revPBE predicts that MnSiO3 clinopyroxene has a compression modulus of 113 GPa. In experiments on it, the bulk modulus is 102 GPa (clinopyroxene P21/c).

r2SCAN predicts that rhombohedral Bi [R-3m] has a compression modulus of 29 GPa. Experimentally, it has a bulk modulus of 31.5 GPa (298 K, isothermal).

LDA gives orthorhombic Ni2Si a compression modulus of 235 GPa. When it is measured, the bulk modulus is 147 GPa (orthorhombic Pbnm, x-ray diffraction).

r2SCAN+D3 gives ferroelectric NbLiO3 a compression modulus of 122 GPa. Experiment gives it a bulk modulus of 112 GPa.

vdW-DF3-opt2 predicts that TiFe [Pm-3m] has a compression modulus of 205 GPa.

RPBE, Reuss's bound, as under hydrostatic pressure gives Cs2W3O9(TeO3) [P63] (remark: it relaxed far from the starting structure) a compression modulus of 25 GPa.

B3LYP predicts that Ni31Si12 [P321] has a compression modulus of 183 GPa.

PBE0 predicts that scheelite-type BaWO4 [I41/a] has a compression modulus of 60 GPa. When it is measured, the bulk modulus is 52 GPa (scheelite, 300 K, powder x-ray diffraction under pressure).